Computed values

- In4 Mg1 (No. 123): DFT (r2SCAN) average volume per atom 24.7 A^3/atom
- Mn1 O3 Y1 (No. 11): r2SCAN+U average volume per atom 12.7 A^3/atom; vs expt.: Mn1 O3 Y1 (P63cm): volume = 12.41 Å³/atom (293 K, diffraction)